bare Ru(0001) surface, methoxo(methyl)bis(methylcyclopentadienyl)hafnium adsorbed on a full inhibitor layer of butanal (bound by butanal → C4H7O* + ½ H2; 3.8 per nm²), 1.57 nm² surface unit cell, gas-phase pressure of 10 Pa
functional: transition-state theory on optB88-vdW//r2SCAN+rVV10
remark: not checked against measurements; with estimated vibrations
log10 of the equilibrium fractional coverage of the molecular (non-dissociated) precursor state at 250 °C, ignoring its reactions: -6.0

Y2Mo3Si4 (P21/c), r2SCAN-relaxed structure, c < a < b
functional: PBEsol + Boltzmann transport with a constant relaxation time
remark: the same calculation in r2SCAN missed its lab check on Hall coefficients for a constant mean free path
orientationally averaged weak-field ordinary Hall coefficient at 295 K: -10.8 ×10⁻¹⁰ m³/C

bare Mo(110) surface, reaction MoO2Cl2 → MoO2Cl* + Cl* at a full inhibitor layer of diethyl sulfide (bound by Et2S → C2H5S* + C2H5*; 2.6 per nm²), 1.54 nm² surface unit cell, gas-phase pressure of 10 Pa
functional: transition-state theory on r2SCAN+rVV10
remark: not checked against measurements; the inhibitors move aside, over an unknown barrier; with estimated vibrations
log10 of the site-normalised forward rate (s⁻¹) at 400 °C, reverse step neglected: 4.2

gas-phase dissociative electron attachment e⁻ + AlCl2(OiPr) → AlCl2⁻ + OiPr
functional: B2GP-PLYP-D3(BJ)//ωB97X-D3(BJ)
remark: not checked against measurements
0 K thermochemical limit for the reaction: 2.69 eV

6-atom Pt cluster on clean beta-phase Si3N4(0001), non-reacted adsorption configuration
functional: r2SCAN+rVV10
remark: this method missed its lab check; the surface is metastable, as it has a lower form; the flat form isn't level
energy of the heaped or upright form less the flat-lying form: 1.14 eV

monoclinic HfO2 (P21/c), vacancy of Hf, net spin 0 μB at charge -2 and 1 μB at charge -3, in a metastable form at charge -2
functional: DD-r2SCAN
remark: one charge is never the lowest (negative U); a lower electronic state was found; one vibration describes it poorly; such values missed their lab check
SHR in charge state -2, from the geometry of charge state -3: 53
effective phonon energy ħΩ in charge state -2, along the -2/-3 configuration coordinate: 43 meV
SHR in charge state -3, from the geometry of charge state -2: 160
effective phonon energy ħΩ in charge state -3, along the -2/-3 configuration coordinate: 27 meV

Ir(cyclo[CCH2CH2CHCHCH2CH2CH])(acac) adsorbed on Ir(111), acac: acetylacetonate
functional: rev-vdW-DF2
minimum Ir-Ir bond length between adsorbate and surface: 2.57 Å
minimum adsorbate–surface C–Ir distance: 2.10 Å
d_max(C-C) within the adsorbate: 1.56 Å
length of the longest Ir-O bond within the adsorbed species: 2.32 Å
C–O bond length in the adsorbate: 1.26 Å
length of the longest Ir-C bond within the adsorbed species: 2.18 Å

*CHCO → *CHC + *O on CH3C*-precovered Rh(111), 6.0 CH3C* nm⁻², lateral cell area: 1.01 nm²
functional: optB88-vdW//rev-vdW-DF2
remark: not checked against measurements
energy change of the surface reaction, each species adsorbed on its own: 0.99 eV

tantalum (Im-3m), freestanding 0.79-nm-diameter nanowire oriented along the [100] direction, 9-atom repeat unit, axial transport at 300 K, atomic-sphere projection
functional: r2SCAN meta-GGA
remark: magnetic here, unlike the bulk, perhaps spuriously; functionals differ widely on its moments; its moments gain little, and may vanish with more k-points
ballistic conductance fraction at undercoordinated sites: 95.0 %

CaCu2Si2 (I4/mmm), r2SCAN-relaxed structure
functional: PBEsol + Boltzmann transport with a constant mean free path
remark: the same calculation in r2SCAN missed its lab check
ordinary low-field Hall coefficient RH for B ∥ a at 295 K (negative for electrons): 1.11 ×10⁻¹⁰ m³/C
ordinary Hall resistivity per unit field ρH/B at 295 K for weak B along c (negative for electron-like conduction): 0.010 ×10⁻¹⁰ m³/C
orientationally averaged weak-field ordinary Hall coefficient at 295 K: 0.743 ×10⁻¹⁰ m³/C

amorphous mixed oxide of indium, gallium and zinc in the atomic proportions 5:1:6, O atom (bonded to 4 In at 2.15 to 2.23 Å), non-defective cell, melt-quench realization 2
functional: LAK on r2SCAN geometries
remark: such values missed their lab check; a learned potential made the glass; the sign means little, as η is near 1
NQCC C_Q for ¹⁷O: 1.26 MHz

gaseous SnH3(NHtBu)⁻, doublet, anion of: (tert-butylamido)trihydridotin
functional: ωB97X-D3(BJ)
remark: the ion is at best metastable
shortest central atom–ligand distance d(Sn–H): 1.752 Å
largest Sn–H separation between centre and ligand: 1.868 Å
Sn–N interatomic distance: 2.260 Å
smallest ∠(H–Sn–H): 95 °
widest H–Sn–H angle: 103 °
smallest angle between Sn–H and Sn–N bonds at the same Sn atom: 88 °

amorphous mixed oxide of indium, gallium and zinc in the atomic proportions 1:3:6, In atom (neighbours O at 2.08, 2.20, 2.21, 2.26, 2.27 and 2.27 Å; nearest metal Ga at 3.07 Å), non-defective cell, melt-quench realization 2
functional: HSE06 ΔSCF on r2SCAN geometries
remark: not checked against measurements; a learned potential made the glass
XPS chemical shift ΔEb of the In 3d level relative to its mean in the defect-free film: -0.15 eV

anatase TiO2 (I41/amd), Fe on Ti's site, charge 0, spin 2, about D2d symmetry, nucleus: Ti with 6 O at 1.88 to 2.01 Å, 3.04 Å from the atom with the most spin, mean of 4 alike
functional: PBEsol on HSE06 geometries
remark: hardly checked against measurements for such a metal
⁴⁷Ti Fermi contact term a_iso: -0.80 MHz
titanium-47 axial hyperfine parameter b, defined by A∥ = a + 2b: -0.24 MHz

an adlayer of CHC on Al-terminated Al3Ta(110), 1.4 nm² cell
functional: RPBE//rev-vdW-DF2
remark: not checked against measurements; the surface itself rearranges; a forced packing, past saturation
mean energy of formation per adsorbate from CH4(g) and H2(g) at 12.9 per nm²: 4.82 eV

Cu(111): SiH3OC(CF3)(CHC(CF3)(O))* -> SiH2OC(CF3)(CHC(CF3)(O))* + H*
functional: r2SCAN+rVV10//rev-vdW-DF2
remark: not checked against measurements
energy change of the surface reaction, each species adsorbed on its own: -0.33 eV

cation-deficient wurtzite ZnO with 2.08% of cation sites vacant to compensate Sc on 4.17% of cation sites, relaxed lattice parameters and positions (zero stress), one Zn45Sc2O48 SQS, no configurational averaging
functional: HSE06 hybrid DFT
unit-cell dimension a: 3.264 Å
cell parameter c: 5.208 Å

4H-SiC(0001) with 1 ML of OH (one atop each surface Si), HfCl4 adsorbed, slab cell with a surface area of 0.98 nm²
functional: transition-state theory on optB88-vdW//r2SCAN+rVV10
remark: not checked against measurements; on the hexagonally stacked one of this polytype's two terraces
Arrhenius activation energy for molecular desorption (250 °C): 1.01 eV
log10(k_des/s⁻¹) for molecular desorption at 150 °C: 6.0
log10(k_des/s⁻¹) for molecular desorption at 250 °C: 8.3
log10(k_des/s⁻¹) for molecular desorption at 350 °C: 9.9
log10(k_des/s⁻¹) for molecular desorption at 450 °C: 11.0

aqueous cleavage of the Si-O bond of Si(CH3)-O at a corner of the cage Si4O6, whose other corners bear H (a cluster model of a low-k organosilicate) by OH⁻, 3 additional explicit water molecules, 1 M etchant, associative mechanism
functional: LC-ωPBE-D3(BJ)/SMD//B3LYP-D4
remark: this method missed its lab check
complexation free energy at 25 °C (reactant complex minus separated reactants): 41.2 kJ mol⁻¹
ΔG_TS1 relative to the sum of the isolated reactants (Si–O bond making, T = 25 °C): 57.4 kJ mol⁻¹
ΔGIM relative to the sum of the isolated reactants (adduct intermediate, T = 25 °C): 10.5 kJ mol⁻¹
ΔG(isolated reactants → transition state 2) for cleavage of the Si–O bond at 25 °C: 13.7 kJ mol⁻¹
ΔG(separated reactants → product complex) at 25 °C: -74.5 kJ mol⁻¹

gas-phase dissociation ScCp2⁻ → ScCp + Cp⁻
functional: ωB97M-V//ωB97X-D3(BJ)
remark: not checked against measurements; a ground state's spin is unsure; more diffuse functions might bind the anion more; the ion is at best metastable
energy of dissociation at 0 K: 2.63 eV

clean NiSi(010) slab (Miller indices referred to the Pnma cell with b shortest), C atom (bonded to H, O and 2 C) of intact adsorbed iPrOH, adsorption density 0.89 nm⁻²
functional: r2SCAN ΔSCF on r2SCAN+rVV10 geometries
remark: not checked against measurements; the thin slab distorts; the surface is metastable, as it has a lower form
core-level C 1s binding-energy shift (relative to C bonded to H, O and 2 C in gaseous iPrOH, after adding the adsorbate-free surface's work function): -0.37 eV
initial-state part of the C 1s shift (relative to C bonded to H, O and 2 C in gaseous iPrOH, after adding the adsorbate-free surface's work function): 1.95 eV
final-state (screening) part of the C 1s shift (relative to C bonded to H, O and 2 C in gaseous iPrOH, after adding the adsorbate-free surface's work function): -2.32 eV

reaction TeOBr2(g) + e⁻ → TeOBr⁺(g) + Br(g) + 2e⁻
functional: PBE0-D3(BJ)//ωB97X-D3(BJ)
remark: not checked against measurements
0 K thermochemical limit for the reaction: 11.17 eV

amorphous InGaZnO4 quenched at 270 K/ps, O atom (bonded to 2 In and 2 Ga at 1.89 to 2.21 Å), non-defective cell, melt-quench realization 4
functional: r2SCAN meta-GGA
remark: such values missed their lab check; a learned potential made the glass
NQCC C_Q for ¹⁷O: -0.91 MHz
ηQ: 0.80

dissociative electron ionisation of an isolated Sn(GeH3)Cl3 molecule giving neutral Sn(GeH3)Cl2, Cl⁺ and 2 outgoing electrons
functional: PBE0-D3(BJ)//ωB97X-D3(BJ)
remark: not checked against measurements
0 K thermochemical limit for the reaction: 16.59 eV

amorphous In-Ga-Zn oxide (In:Ga:Zn = 1:1:2), O atom (bonded to 1 Ga and 2 Zn; 3.18 Å from the defect) at an O vacancy (charge 0; the missing O was bonded to 1 In, 1 Ga and 2 Zn; nearest metals Zn at 1.6 Å, In at 1.9 Å, Zn at 2.3 Å, Ga at 2.5 Å and Zn at 3.2 Å)
functional: r2SCAN meta-GGA
remark: such values missed their lab check; a learned potential made the glass; it may ionize in a larger cell; includes a lasting rearrangement of the glass
NQCC C_Q for ¹⁷O: 5.89 MHz
ηQ: 0.04

rock-salt scandium monosulfide
functional: RPBE
length of lattice vector a: 5.268 Å
experiment: a = 5.172 Å (300 K, powder X-ray diffraction)

hydrolytic cleavage of the Si–O bond in aqueous SiF3-OH, microsolvated by 3 additional waters, in pure water, associative channel
functional: DLPNO-CCSD(T)/CBS//B3LYP-D4 plus ωB97M-V/SMD solvation
remark: this method missed its lab check
free energy of activation ΔG_act (25 °C, max. rise from reactants or any prior minimum): 25.9 kJ mol⁻¹
log10 of the reaction rate per bond in 1/s from the Eyring equation for pure water at 25 °C: 8.3

amorphous ternary oxide containing indium and zinc in a mole ratio of 2 to 1, O atom (bonded to 1 In and 3 Zn; 2.95 Å from the defect) at an O vacancy (charge 0; the missing O was bonded to 2 In and 2 Zn; nearest metals In at 1.7 Å, Zn at 2.2 Å, In at 2.4 Å, Zn at 2.6 Å and Zn at 3.3 Å)
functional: LAK on r2SCAN geometries
remark: such values missed their lab check; a learned potential made the glass; the sign means little, as η is near 1
NQCC C_Q for ¹⁷O: 0.76 MHz

amorphous ternary oxide containing indium and gallium in a mole ratio of 2 to 1, O atom (bonded to 3 In and 1 Ga; 3.93 Å from the defect) at an O vacancy holding one H (charge +1; as H on metal; the missing O was bonded to 2 In and 1 Ga; nearest metals Ga at 1.9 Å, In at 2.0 Å, In at 2.1 Å, Ga at 3.4 Å and In at 3.6 Å)
functional: HSE06 on r2SCAN geometries
remark: such values missed their lab check; a learned potential made the glass
NQCC C_Q for ¹⁷O: 3.10 MHz

gas-phase reaction Ir(acac)(cod) → Ir(cod) + acac, acac: acetylacetonato, cod: 1,5-cyclooctadiene
functional: PBE0-D3(BJ)
remark: not checked against measurements
DH_298 (bond dissociation enthalpy): 482.2 kJ mol⁻¹
entropy of reaction, ΔS_rxn (T = 298 K, P = 1 bar): 229 J/(mol K)

gaseous SnO(OH)2, name: dihydroxooxotin
functional: ωB97M-V//ωB97X-D3(BJ)
O(2p) character of the hole left by vertical ionisation: 94 %
rms radius of the hole orbital for vertical ionization: 1.1 Å

cyclo[CH(SiH)CHCHCHCH] on Ru/Si-terminated CsCl-type RuSi(110)
functional: RPBE//rev-vdW-DF2
remark: the same calculation in rev-vdW-DF2 missed its lab check
formation energy E_f with respect to gaseous SiH4, CH4 and H2: 6.27 eV